Computed values

Ta3NbCo4Si4 (P-43m) by M06-SX => cell volume per atom 14.4 Å^3/atom
YPb$_{2}$ (Cmcm, No. 63), -0.75% (100) biaxial strain by HSEsol+SOC => D(E) averaged from about 0.2 eV below to about 0.2 eV above E$_{F}$ 0.488 states/eV per atom, E$_{strain}$ 0.724 meV atom⁻¹, ⟨σ$_{∥}$⟩ (tension positive) -0.637 GPa
Ni$_{5}$Al$_{3}$ (Cmmm, No. 65), -1% (100) biaxial strain by PBEsol+DMFT => theoretical energy gap 0.00 eV
AgBS$_{2}$ (I$\bar{4}$2d, No. 122) by PBEsol on HSE06 bands + spin-orbit coupling (remark: doubtful) => isotropically averaged electron mobility μ$_{e}$ at 300 K 262.5 cm²/Vs, μ$_{e}$ in the basal plane at 300 K 246.2 cm²/Vs, electron mobility (∥ c, 300 K) 295.2 cm²/Vs, electron mobility at 300 K averaged over directions in the strained plane 246.2 cm²/Vs, μ$_{e}$,⊥(300 K) along the strain-plane normal 295.2 cm²/Vs, directionally averaged hole mobility at 300 K 30.98 cm²/Vs
AgAlTe$_{2}$ (P$\bar{4}$m2, No. 115) by SG4 => hole conductivity effective mass (directional harmonic mean) 0.205 m_e, Hill-averaged shear modulus G$_{H}$ 15.19 GPa, aggregate Young's modulus Y (VRH) 41.41 GPa, C$_{11}$ 75.97 GPa, C$_{12}$ 30.30 GPa
Cs$_{2}$Sb$_{2}$STe$_{2}$Se (P1, No. 1) by PBEsol => maximum zone-centre vibrational frequency of the computational cell 331.4 cm⁻¹
Cs$_{3}$RbNa$_{2}$P$_{2}$ (P3m1, No. 156) by HSE06 (remark: doubtful: it relaxed to a cell whose proportions differ from the given one's by over 8%; without LO-TO splitting) => highest Γ-point phonon frequency 183 cm⁻¹
Ag$_{2}$ZnPbTe$_{4}$ (I$\bar{4}$2m, No. 121) by PET-MAD-S 1.6 (machine-learned potential) => min. optical phonon freq. at Γ (imag. as negative) 39.70 cm⁻¹
TiHg$_{2}$Cu$_{3}$ (P$\bar{3}$m1, No. 164) by HSE06 (remark: without LO-TO splitting) => highest Γ-point phonon frequency 224 cm⁻¹
scheelite-type BaWO$_{4}$ by r²SCAN => min. optical phonon freq. at Γ (imag. as negative) 62.19 cm⁻¹, mean electronic dielectric constant ε$_{∞}$ 3.267, directionally averaged long-wavelength refractive index 1.808, birefringence (n$_{e}$ − n$_{o}$) -0.001; vs measured: refractive index 1.84
Ge5Si2C (P3m1) by r²SCAN (remark: without LO-TO splitting) => highest Γ-point phonon frequency 743 cm⁻¹
LuCuIn$_{3}$ (I4mm, No. 107) by r2SCAN+SOC => ΔH$_{f}$ -0.22 eV/atom
Hf2ZrMoSi2 (Fmm2) by r2SCAN+SOC => ΔH$_{f}$ -0.65 eV/atom
B$_{8}$P$_{3}$As$_{4}$Sb (Pm, No. 6) by PBEsol => min. optical phonon freq. at Γ (imag. as negative) 101.3 cm⁻¹
K$_{2}$Al$_{2}$P$_{2}$S (C2/m, No. 12) by EV93 => hole conductivity effective mass (directional harmonic mean) 0.626 m_e
BaMoBiO$_{6}$ (P312, No. 149) by rMS-RPBEl => ΔH$_{f}$ -1.72 eV/atom
Sr$_{3}$CaS$_{2}$O$_{2}$ (Cmmm, No. 65) by r²SCAN => mean electronic dielectric constant ε$_{∞}$ 4.101, directionally averaged long-wavelength refractive index 2.025
Cd4SbAs3Br4 (Cm) by HSE06+D3(BJ) (remark: doubtful: it relaxed to a cell whose proportions differ from the given one's by over 8%) => ΔH$_{f}$ -0.55 eV/atom
RbMgH2Cl (P4/mmm) by r²SCAN => cell volume per atom 18.7 Å^3/atom
GaAs (P4$_{2}$/mnm, No. 136), +1.2% (001) biaxial strain by GFN1-xTB (tight binding) (remark: without LO-TO splitting) => highest Γ-point phonon frequency 223 cm⁻¹; vs measured: unstrained GaAs (F-43m): highest zone-centre phonon 268.2 cm⁻¹ (far-infrared ellipsometry)
orthorhombic LaScO$_{3}$, under uniaxial strain of -1.2% in the [010] direction by r²SCAN => E$_{strain}$ 1.284 meV atom⁻¹, uniaxial normal stress (compression negative) -2.608 GPa
3R-WS2 (R3m), +1.2% uniaxial strain along [1-100] by r2SCAN+D3(BJ) => mean transverse normal strain -0.257 %
YZrTaO6 (P42nm) by r²SCAN => ΔH$_{f}$ -3.54 eV/atom
ScGaAlN3 (Imm2) by PET-OMat-S (machine-learned potential) => min. optical phonon freq. at Γ (imag. as negative) 91.26 cm⁻¹
ZrTiPdPtSi$_{2}$ (I2$_{1}$2$_{1}$2$_{1}$, No. 24) by MS1 => ΔH$_{f}$ -0.86 eV/atom
LuScBiTe (P1, No. 1) by HSE06 => D(E) averaged from about 0.4 eV below to about 0.4 eV above E$_{F}$ 0.423 states/eV per atom, energy of mixing ΔE$_{mix}$ (reference states: Sc$_{2}$BiTe and Lu$_{2}$BiTe, both in space group R$\bar{3}$m) 3.247 meV atom⁻¹
CuSnAsTe (R3m, No. 160) by PBEsol => cell volume per atom 26.7 Å^3/atom
Ba$_{2}$Li$_{3}$Ge (R$\bar{3}$m, No. 166) by SCAN+rVV10 (remark: doubtful: it relaxed to a cell whose proportions differ from the given one's by over 8%) => D(E) averaged from about 0.2 eV below to about 0.2 eV above E$_{F}$ 1.053 states/eV per atom
RbBaAs (F$\bar{4}$3m, No. 216) by r²SCAN => ΔH$_{f}$ -0.91 eV/atom
BaCaAu2Ag2 (P-3m1) by r²SCAN => phonon-induced electrical resistivity parallel to the basal plane at 300 K 12.34 μΩ-cm, c-axis ρ$_{e}$-ph at 300 K 44.06 μΩ-cm, electron-phonon coupling parameter 0.253, electronic mean free path at T = 300 K 13.78 nm
SnSi$_{5}$C$_{6}$ (P$\bar{4}$m2, No. 115) by LDA (remark: doubtful) => electron effective mass m* 0.37 m_e
Nb2In (I4/mmm) by PBEsol => C$_{13}$ 101.2 GPa, C$_{33}$ 191.8 GPa, C$_{44}$ 85.41 GPa, orientationally averaged unscreened plasma frequency 3.973 eV, unscreened plasma energy in the basal plane 4.573 eV, orientation-averaged ρλ product 12.21 10⁻¹⁶ Ω m²